Simulation summary

Sr2CaMgO4 (#65) by r2SCAN -> atomic volume 15 Å^3/atom
SbS2 (C2/m), -0.5% biaxial strain in the (001) plane by r2SCAN+D3(BJ) -> atomic volume 23 Å^3/atom
BaSb2Al2O7 (#155), +2.4% uniaxial strain along [11-20] by PET-OMat-S (machine-learned potential) -> atomic volume 18 Å^3/atom
MgZnGe2As4 (I-4) by PBEsol -> atomic volume 23 Å^3/atom
Si2GeSn (#42), +0.5% uniaxial strain along [001] by OFR2 -> atomic volume 25 Å^3/atom
YInSc2Te2 (P4mm) by PET-OMAD-S (machine-learned potential) -> atomic volume 25 Å^3/atom
MnAl (#221), -1% biaxial strain in the (111) plane by PBEsol -> atomic volume 12 Å^3/atom
Al4NP3 (Amm2) by GFN1-xTB (tight binding) -> atomic volume 19 Å^3/atom
Ca3Zn2Ga (#123) by r2SCAN+SOC -> atomic volume 24 Å^3/atom
MnFe2Pt3 (#123) by r2SCAN (remark: not the ground state) -> atomic volume 15 Å^3/atom
antiperovskite Mg3NAs (#221), at 2.5 GPa by MS-B86bl -> atomic volume 15 Å^3/atom
IrRh7 (#225) by optB86b-vdW -> atomic volume 14 Å^3/atom
ScMoN3 (Ama2) by PET-OMat-S (machine-learned potential) -> atomic volume 13 Å^3/atom
In2S3 (#12), +2% biaxial strain in the (001) plane by LDA -> atomic volume 23 Å^3/atom; vs observed: unstrained In2S3 (R-3c): volume 21.83 Å³/atom (diffraction)
Sb4AlNAs4 (I-4) by r2SCAN -> atomic volume 25 Å^3/atom
Mg2CdSc6Zn3 (Cmmm) by PBEsol -> atomic volume 20 Å^3/atom